{"formula": "trigonal K2SiH6", "xc": "MS1", "remark": "doubtful: it includes the strain energy of another functional's geometry", "heat of formation [eV per atom]": -0.25}
{"formula": "KIrF6(11-20) surface", "sg": "R-3m", "case": "11.4 Å thick film", "xc": "r²SCAN+rVV10", "net magnetization [μB per atom]": 0.25}
{"formula": "AgZn4", "sg": "I4/m", "xc": "DFT-r2SCAN", "DOS near EF (about ±0.2 eV) [states/eV per atom]": 0.268}
{"formula": "Ag2CoIrTe4", "sg": "P2/m", "xc": "MS0", "remark": "doubtful: it includes the strain energy of another functional's geometry", "alloy formation enthalpy from the R-3m parent compounds AgIrTe2 and AgCoTe2 [meV per atom]": 5.901}
{"formula": "Zr3RhNiAuZn3", "sg": "P3", "case": "neutral Au-on-Zn antisite, 27-atom cell", "xc": "r²SCAN+rVV10", "DOS near EF (about ±0.4 eV) [states/eV per atom]": 0.624}
{"formula": "HfW2", "sg": "P63/mmc", "xc": "SCAN+rVV10", "DOS near EF (about ±0.4 eV) [states/eV per atom]": 0.512}
{"formula": "MgHfZrAg", "case": "(110) surface slab, t ≈ 9 Å, outermost Ag atoms replaced with Au", "xc": "DFT (LDA)", "computed bandgap energy [eV]": 0.00}
{"formula": "La3Pt2NiSn3", "case": "(10-10) surface slab, approximately 13 Å thick, indexed in the ordered unit cell, with Y on the outermost La sites", "xc": "DFT-PBEsol", "DOS near EF (about ±0.2 eV) [states/eV per atom]": 0.534}
{"formula": "Ag2CuSiS4", "sg": "I-4", "case": "In substituting for Si, 1 in 4", "xc": "DFT-HSE06", "substitution energy E_sub [eV]": 1.64}
{"formula": "PtNb2Se6", "sg": "C2/m", "xc": "r²SCAN+rVV10+SOC", "DOS near EF (about ±0.2 eV) [states/eV per atom]": 0.182}
{"formula": "TlSe-type KInS2", "case": "neutral vacant K site (Va_K), 32 atoms per supercell", "xc": "DFT-r2SCAN", "average outward displacement of the defect's nearest neighbors [Å]": -0.044, "maximum host-atom displacement [Å]": 0.447}
{"formula": "BaSrCl4", "sg": "R-3m", "case": "(11-20) surface, 5.0 Å film", "xc": "DFT-PBEsol", "surface energy γ [J/m^2]": 0.23}
{"formula": "Hf5TaC4N2", "sg": "P-3m1", "case": "Na-for-Hf substitution (Na_Hf) (site 3 of 3), 1-in-15 replacement", "xc": "MS1", "DOS near EF (about ±0.4 eV) [states/eV per atom]": 0.182}
{"formula": "Hg2ZnTe3(010) surface", "sg": "Cc", "case": "20.3 Å thick film", "xc": "DFT-HSE06", "computed bandgap energy [eV]": 1.06}
{"formula": "Na2AgSbCl6", "sg": "R3", "xc": "BEEF-vdW", "computed largest spacing between adjacent energy levels near the Fermi level [eV]": 2.538, "computed gap between the highest occupied and lowest unoccupied levels [eV]": 2.538}
{"formula": "ZrNbMn4", "sg": "F-43m", "case": "neutral Nb-on-Mn antisite defect (Nb_Mn), 24 atoms per supercell", "xc": "DFT-HSE06", "DOS near EF (about ±0.4 eV) [states/eV per atom]": 0.439, "degree of spin polarisation around EF [%]": 9.02, "total spin magnetic moment of the cell [μ_B]": 37.23, "maximum local spin moment [μ_B]": 3.445}
{"formula": "SrMgPdSi2", "sg": "I-4m2", "case": "neutral Pd-on-Si antisite, 25-atom cell", "xc": "DFT-r2SCAN", "average outward displacement of the defect's nearest neighbors [Å]": 0.071, "maximum host-atom displacement [Å]": 0.199}
{"formula": "Ba2HgAsBi", "sg": "Cmc21", "case": "(100) surface, 7.2 Å film", "xc": "DFT-PBEsol", "surface energy γ [J/m^2]": 0.60}
{"formula": "CdZn5S5Se", "sg": "R3", "case": "neutral Cu interstitial, 24-atom cell", "xc": "Hartree-Fock", "remark": "doubtful", "total spin magnetic moment of the cell [μ_B]": 1}
{"formula": "InAl4P4As", "sg": "R3m", "case": "neutral vacant As site (Va_As), 40 atoms per supercell", "xc": "DFT-HSE06", "computed gap between the highest occupied and lowest unoccupied levels [eV]": 0.000}
{"formula": "Pb5Se4Te(100) surface", "sg": "I4/mmm", "case": "8.7 Å thick film", "xc": "DFT-HSE06", "EA [eV]": 3.52}
{"formula": "Mn2FePd3Ni3", "sg": "R32", "xc": "DFT-r2SCAN", "remark": "not the ground state", "DOS near EF (about ±0.4 eV) [states/eV per atom]": 0.700, "degree of spin polarisation around EF [%]": -55.27, "maximum local spin moment [μ_B]": 3.878, "alloy formation enthalpy from the P-6m2 parent compounds FePdNi and MnPdNi [meV per atom]": 3.184}
{"formula": "Ga3Al5P4As4", "sg": "R3m", "case": "neutral As vacancy (next to 4 Al), 48-atom cell", "xc": "DFT-PBEsol", "remark": "doubtful: the moment doesn't fit the electron count, so bands are partly filled on this k-mesh", "total spin magnetic moment of the cell [μ_B]": 0.752, "maximum local spin moment [μ_B]": 0.091}
{"formula": "YGa3Al2", "sg": "P-3m1", "case": "(10-10) surface, 11.7 Å film", "xc": "DFT-r2SCAN", "surface energy γ [J/m^2]": 1.00}
{"formula": "TiMo2SiC4", "sg": "P3m1", "xc": "DFT-PBEsol", "lowest optical phonon frequency at Γ (imaginary shown as negative) [cm-1]": 110.9}
{"formula": "Ca5Pd4Ag(101) surface", "sg": "P4/mmm", "case": "6.9 Å thick film", "xc": "DFT-r2SCAN", "remark": "doubtful", "DOS near EF (about ±0.2 eV) [states/eV per atom]": 0.402}
{"formula": "Ir2Ni(110) surface", "sg": "I4/mmm", "case": "9.5 Å thick film", "xc": "DFT-PBEsol", "work function Φ [eV]": 5.46}
{"formula": "YFeF6", "sg": "C2/m", "case": "(100) surface, 13.1 Å film", "xc": "PBEsol+DMFT", "maximum long-time d-shell magnetic moment in the paramagnetic phase [μ_B]": 4.818, "instantaneous d-shell moment (maximum over sites) [μ_B]": 4.835}
{"formula": "K5LiSb2(10-10) surface", "sg": "R-3m", "case": "8.6 Å thick film", "xc": "r²SCAN+D3(BJ)", "work function Φ [eV]": 2.45}
{"formula": "Mg2Cd3Te5", "sg": "R3m", "experiment": "Cd0.6Mg0.4Te (alloy, F-43m): band gap = 2.35 eV (film, 5 K)", "xc": "DFT-HSE06", "computed bandgap energy [eV]": 1.93}
{"formula": "In7FeSe8", "sg": "Cm", "case": "distant dopant pair", "xc": "r²SCAN+rVV10", "remark": "doubtful: it includes the strain energy of another functional's geometry", "energy of the pair relative to the two isolated defects [eV]": -0.028}
{"formula": "AuAg3", "sg": "I4/mmm", "case": "Cu-for-Au substitution (Cu_Au), 1-in-8 replacement", "xc": "DFT-r2SCAN", "DOS near EF (about ±0.4 eV) [states/eV per atom]": 0.256}